Computed values

According to hybrid DFT (HSE06), Dy₂Al₂TeSe₅ in Amm2 (remark: 4f levels left out) has a calculated E_g of 1.07 eV.

At the r²SCAN+rVV10 level, B3ON2F in Pmmn shows a calculated E_g of 5.51 eV.

When ZnSiAs2 (chalcopyrite, I-42d) is measured, the band gap is 1.7 eV (300 K, direct). According to r²SCAN+rVV10, ZnSiAs₂ in P-4m2 has a calculated E_g of 0.46 eV.

At the r²SCAN+U level, Mg₂Ni₃O₅ in P2₁/m shows a calculated E_g of 3.80 eV.

In experiments on ScNbO4 (P2/c), the optical gap is 4.8 eV (from a fit with excitons, not a Tauc plot, at room temperature, by diffuse reflectance, on a powder). At the hybrid DFT (HSE06) level, ScNbO₄ in Pnc2 shows a calculated E_g of 5.02 eV.

According to DD-r²SCANH with spin-orbit coupling, Sr₁₀Mg₅W₃Mo₂O₃₀ in I4/m has a calculated E_g of 4.55 eV.

According to hybrid DFT (HSE06), Y₃SbTe₆ in C2/m has a calculated E_g of 1.76 eV.

According to HSEsol, AuSi2P3 in Cc has a calculated E_g of 0.65 eV.

At the hybrid DFT (HSE06) level, ErOI in P4/nmm (remark: 4f levels left out) shows a calculated E_g of 4.34 eV.

At the hybrid DFT (HSE06) level, La₂CdPdO₆ in P2₁/c shows a calculated E_g of 3.03 eV.

At the hybrid DFT (HSE06) level, YScSiO₅ in C2/c shows a calculated E_g of 6.59 eV.

At the hybrid DFT (HSE06) level, Cs₂Tl₂PdSn₂Te₉ in Fmmm shows a calculated E_g of 0.65 eV.

According to hybrid DFT (HSE06), MgSb₂Se₄ in Pnma has a calculated E_g of 1.45 eV.

According to DFT (r2SCAN), Ta₃O₂ in P4/mmm has a calculated E_g of 0.00 eV.

At the DD-RSH-CAM with spin-orbit coupling level, Mg4HfN4 in P-1 shows a calculated E_g of 2.82 eV.

According to r²SCAN+U, InMoO3 in R3c has a calculated E_g of 1.20 eV.

According to DFT (r2SCAN), NiPd₂GaTe₂ in P6₃/mmc has a calculated E_g of 0.00 eV.

When GeS2 (amorphous, glass) is measured, the optical gap is 3.2 eV (approximate). At the DD-r²SCANH with spin-orbit coupling level, GeS₂ in Pmc2₁ shows a calculated E_g of 2.80 eV.

According to hybrid DFT (HSE06), Nb8V2Re4O7 in P4/mmm has a calculated E_g of 0.00 eV.

In the lab, Cs2TeCl6 (Fm-3m) shows an optical gap of 2.51 eV (powder, optical absorption edge). According to rev-vdW-DF2, vacancy-ordered double perovskite Cs₂TeCl₆ has a calculated E_g of 2.51 eV.

According to hybrid DFT (HSE06), Ca₂Hf₂TiSn₃O₁₄ in Cc has a calculated E_g of 4.69 eV.

According to hybrid DFT (HSE06), Tl₄SnTe₃ in I4/mcm has a calculated E_g of 0.22 eV.

At the hybrid DFT (HSE06) level, ZnInSbTe in Pca2₁ shows a calculated E_g of 1.14 eV.

At the r²SCAN+rVV10 level, InSnGeAs in R3m (remark: without spin-orbit coupling) shows a calculated E_g of 0.00 eV.

According to hybrid DFT (HSE06), NaAlSn₅ in P2₁ has a calculated E_g of 0.70 eV.

According to GW (G0W0 from r²SCAN), B3O2F5 in P21 has a calculated E_g of 13.53 eV.

In the lab, TiRuP (P-62m) shows a band gap of 0 eV (C22 (Fe2P type), a metal, no gap). According to r²SCAN+rVV10, TiRuP in P-62m has a calculated E_g of 0.00 eV.

At the hybrid DFT (HSE06) level, ordered ZnSe₀.₂₅S₀.₇₅ in R3m shows a calculated E_g of 2.64 eV.

At the r²SCANh level, PbTi3O7 in I-4m2 shows a calculated E_g of 2.58 eV.

At the r²SCAN+rVV10 level, Ni₂RhIr₂ in Cmcm shows a calculated E_g of 0.00 eV.

According to DFT-PBEsol, Sc4AlN4 in I4/mmm has a calculated E_g of 0.00 eV.

At the DFT (r2SCAN) level, Ba2Ta6Nb9O32 in R-3 shows a calculated E_g of 0.00 eV.